r2SCAN run on Sr2Zn3O5 in Immm, neutral Zn vacancy (4-fold site), 50-atom cell, from the pure elements finished: formation energy = 3.35 eV
HISS run on MgO2 in Pa-3 finished: calculated band gap = 7.79 eV [observed: MgO2 (Pa-3): optical gap = 4.41 eV (nanostructure, UV-Vis absorption)]
r2SCAN run on CsGdTe4 (cesium gadolinium telluride) in P4/nbm, #125, (100) surface, 10.2 Å film finished: ionization potential = 4.67 eV
r²SCAN+rVV10 run on Ge3Si6Sn in I-4m2, #119, indium atom occupying a silicon lattice site (In(Si)) (next to 2 Ge and 2 Si), 1 in 30 finished: calculated widest gap near the Fermi level = 0.330 eV, calculated gap between filled and empty levels = 0.000 eV